DFT results

Hf2 Nb1 O10 Zr2 (R-3m) | MACE-MPA-0 (machine-learned potential) | bulk modulus: 251 GPa
Fe1 Mo3 N4 (P2/m), -1.5% uniaxial strain parallel to [010] | MACE-MPA-0 (machine-learned potential) | volume: 9.5 Å³ per atom
In3GaO6 (R3) | PW91 (remark: doubtful: it includes the strain energy of another functional's geometry) | formation energy: -1.62 eV per atom
O8 Ta3 Ti1 (P4/mmm) | GGA-PBE (remark: doubtful) | formation energy: -2.48 eV per atom
rock-salt LiCl (Fm-3m) | LDA (remark: without LO-TO splitting) | highest zone-center phonon: 229 cm⁻¹; vs lab value: LiCl (Fm-3m): highest zone-centre phonon 201 cm⁻¹ (film, far-infrared transmission)
Ni1 O4 P1 (P3121) | MACE-MPA-0 (machine-learned potential) (remark: without LO-TO splitting) | highest zone-center phonon: 879 cm⁻¹
Ba1 Hf2 O6 Sr1 (P4/mmm), +1.2% uniaxial strain parallel to [110] | GGA-PBEsol | energy relative to the unstrained cell: 0.728 meV/atom | uniaxial stress, positive in tension: 3.588 GPa
Ag3Bi (P-6m2) | revPBE | density of states within about 0.2 eV of the Fermi level: 0.363 states/eV per atom | mean Fermi velocity: 8.923 10⁵ m/s
L12 AuCu3 (Pm-3m) | PW91 | formation energy: -0.03 eV per atom; vs lab value: formation enthalpy -28.45 kJ/mol, or -0.07372 eV/atom (quoted from Orr)
Mn2TeO6 (P42/mnm) | PBE+U | theoretical gap between filled and empty bands at the mesh's k-points, which can be wider than the band gap (0 if under 0.1 eV): 0.49 eV
Al1 Ga2 In3 Sb6 (Cm) | r²SCAN | volume: 32.0 Å³ per atom
Cs1 La1 S6 Ti2 (P-6m2), under 1.5 GPa pressure | LDA | density of states within about 0.2 eV of the Fermi level: 0.292 states/eV per atom
Nb (Im-3m) | GGA-PBEsol | density of states within about 0.2 eV of the Fermi level: 1.460 states/eV per atom | mean Fermi velocity: 5.811 10⁵ m/s
Cd1 S1 (P63mc), lattice fixed to that of CdSe | r²SCAN | shear modulus (Hill average): 19.19 GPa | Young's modulus (Hill average): 48.08 GPa | elastic constant C11: 59.61 GPa | elastic constant C12: 21.76 GPa | elastic constant C13: 16.02 GPa; vs lab value: unstrained Cd1 S1 (P63mc): C11 90.7 GPa, C12 53.2 GPa, C13 51 GPa; unstrained Cd1 S1 (hexagonal, P63mc): shear modulus 15 GPa (polycrystal, 293 K), Young's modulus 42 GPa (polycrystal, 293 K)
AuCu3-type ScIn3 | GGA-PBE | volume: 23.1 Å³ per atom; vs lab value: volume 22.18 Å³/atom (diffraction)
O6 Pb2 Re1 V1 (C2/m) | PBE+U | formation energy: -1.88 eV per atom
ordered Zr0.25Ti0.75O2 (Immm) | GGA-PBEsol | electron effective mass: 0.96 electron masses
W3Co8Al (R3m) | GGA-PBE | density: 12.07 g/cm³ | mean distance to the nearest neighbour: 2.454 Å | lattice constant a: 4.672 Å | lattice constant c: 22.92 Å | mean distance from the W site to its 16 nearest neighbours: 2.770 Å
Pt2RuNiGe4 (Pm), at 1.5 GPa | GGA-PBE | lattice constant a: 5.537 Å | lattice constant b: 3.622 Å | lattice constant c: 6.191 Å | density: 11.24 g/cm³ | mean distance to the nearest neighbour: 2.447 Å | mean distance from the Ru site to its 10 nearest neighbours: 2.675 Å
I2 Mg1, two-dimensional (2D) nanosheet | HSE | electron affinity: 2.54 eV
Ag2 Nb1 O6 Ta1 (R3), biaxial ε∥ = +2.4%, (11-20) plane | r²SCAN | volume: 12.5 Å³ per atom
CsSbP2O8 (P-3), -0.8% uniaxial strain along [0001] | optB88-vdW | theoretical smallest direct gap: 2.601 eV
Al1 Bi1 O6 Sc2 (R3), +2.25% [11-20]/[0001] shear strain | GGA-PBE | mean distance to the nearest neighbour: 2.018 Å | shortest distance from Sc to its first shell of neighbours: 2.060 Å | longest distance from Sc to its first shell of neighbours: 2.283 Å
TiSi3C4 (P3m1) | r²SCAN | theoretical band gap: 1.30 eV